- cinnabar-type HgSe (P3221): PET-OMAD-S (machine-learned potential) single-crystal elastic constant C44 18.03 GPa, polycrystalline Poisson's ratio ν (Hill average) 0.300, polycrystalline longitudinal sound velocity 2.267 km s⁻¹, polycrystalline shear wave velocity 1.212 km s⁻¹, Debye temperature from elastic constants 137.2 K; vs experiment: HgSe (F-43m): Poisson's ratio 0.361 (isotropic average of measured elastic constants); HgSe (sphalerite, F-43m): Debye temperature 153 K (0 K)
- trigonal Al4In2N3As3 (P3m1): MACE-MPA-0 (machine-learned potential) single-crystal elastic constant C44 36.71 GPa, polycrystalline Poisson's ratio ν (Hill average) 0.344, calculated Vickers hardness (empirical relation) 4.902 GPa, polycrystalline longitudinal sound velocity 5.468 km s⁻¹, polycrystalline shear wave velocity 2.663 km s⁻¹, Debye temperature from elastic constants 338.2 K
- cubic BiSnAg (F-43m): DFT-LDA single-crystal elastic constant C44 3.79 GPa, polycrystalline Poisson's ratio ν (Hill average) 0.449, polycrystalline longitudinal sound velocity 2.959 km s⁻¹, polycrystalline shear wave velocity 0.901 km s⁻¹, Debye temperature from elastic constants 103.3 K
- trigonal SrMg2O3 (P-3m1): PET-OMAD-S (machine-learned potential) single-crystal elastic constant C44 82.89 GPa, polycrystalline Poisson's ratio ν (Hill average) 0.234, polycrystalline longitudinal sound velocity 7.301 km s⁻¹, polycrystalline shear wave velocity 4.302 km s⁻¹, Debye temperature from elastic constants 626.0 K
- rhombohedral ordered AlP0.8Sb0.2 (R3m): PET-MAD-S 1.6 (machine-learned potential) single-crystal elastic constant C44 37.13 GPa, polycrystalline Poisson's ratio ν (Hill average) 0.266, calculated Vickers hardness (empirical relation) 6.079 GPa, polycrystalline longitudinal sound velocity 6.647 km s⁻¹, polycrystalline shear wave velocity 3.753 km s⁻¹, Debye temperature from elastic constants 442.8 K
- tetragonal ordered InP0.25As0.75 (P-4m2): DFT (PBEsol) single-crystal elastic constant C44 35.95 GPa, polycrystalline Poisson's ratio ν (Hill average) 0.298, calculated Vickers hardness (empirical relation) 4.085 GPa, polycrystalline longitudinal sound velocity 4.179 km s⁻¹, polycrystalline shear wave velocity 2.240 km s⁻¹, Debye temperature from elastic constants 246.7 K
- rhombohedral AlGaIn2Sb4 (R3m): DFT (PBEsol) single-crystal elastic constant C44 21.59 GPa, polycrystalline Poisson's ratio ν (Hill average) 0.284, calculated Vickers hardness (empirical relation) 3.564 GPa, polycrystalline longitudinal sound velocity 3.832 km s⁻¹, polycrystalline shear wave velocity 2.105 km s⁻¹, Debye temperature from elastic constants 220.8 K
- rhombohedral Sc2NS (R3m): PET-OMat-S (machine-learned potential) single-crystal elastic constant C44 88.26 GPa, polycrystalline Poisson's ratio ν (Hill average) 0.218, polycrystalline longitudinal sound velocity 8.088 km s⁻¹, polycrystalline shear wave velocity 4.854 km s⁻¹, Debye temperature from elastic constants 654.4 K
- trigonal MoSiN2 (P3m1): PET-MAD-S 1.6 (machine-learned potential) single-crystal elastic constant C44 164.2 GPa, polycrystalline Poisson's ratio ν (Hill average) 0.251, polycrystalline longitudinal sound velocity 9.813 km s⁻¹, polycrystalline shear wave velocity 5.660 km s⁻¹, Debye temperature from elastic constants 857.9 K
- Cd4SSeTe2 (I-42m): PET-MAD-S 1.6 (machine-learned potential) single-crystal elastic constant C44 19.03 GPa, polycrystalline Poisson's ratio ν (Hill average) 0.361, polycrystalline longitudinal sound velocity 3.370 km s⁻¹, polycrystalline shear wave velocity 1.569 km s⁻¹, Debye temperature from elastic constants 167.5 K
- tetragonal Rh2MoMg (P4/mmm): PET-OMAD-S (machine-learned potential) single-crystal elastic constant C44 119.0 GPa, polycrystalline Poisson's ratio ν (Hill average) 0.265, polycrystalline longitudinal sound velocity 5.617 km s⁻¹, polycrystalline shear wave velocity 3.176 km s⁻¹, Debye temperature from elastic constants 431.5 K
- tetragonal NiCo3Fe2 (P4mm): SevenNet-0 (machine-learned potential) single-crystal elastic constant C44 113.8 GPa, polycrystalline Poisson's ratio ν (Hill average) 0.313, polycrystalline longitudinal sound velocity 5.924 km s⁻¹, polycrystalline shear wave velocity 3.091 km s⁻¹, Debye temperature from elastic constants 461.3 K
- tetragonal PdFeP (P4/nmm): SevenNet-l3i5 (machine-learned potential) single-crystal elastic constant C44 54.78 GPa, polycrystalline Poisson's ratio ν (Hill average) 0.382, polycrystalline longitudinal sound velocity 5.909 km s⁻¹, polycrystalline shear wave velocity 2.580 km s⁻¹, Debye temperature from elastic constants 373.9 K
- cubic InZnAgPd (F-43m): HSE06 hybrid DFT single-crystal elastic constant C44 50.03 GPa, polycrystalline Poisson's ratio ν (Hill average) 0.395
- Sr2Cu3Ge (R-3m): SevenNet-l3i5 (machine-learned potential) single-crystal elastic constant C44 16.23 GPa, polycrystalline Poisson's ratio ν (Hill average) 0.325, polycrystalline longitudinal sound velocity 3.537 km s⁻¹, polycrystalline shear wave velocity 1.802 km s⁻¹, Debye temperature from elastic constants 221.2 K
- rhombohedral AgBi4LaS8 (R3m): PET-OMat-S (machine-learned potential) single-crystal elastic constant C44 7.25 GPa, polycrystalline Poisson's ratio ν (Hill average) 0.396, polycrystalline longitudinal sound velocity 3.270 km s⁻¹, polycrystalline shear wave velocity 1.355 km s⁻¹, Debye temperature from elastic constants 147.7 K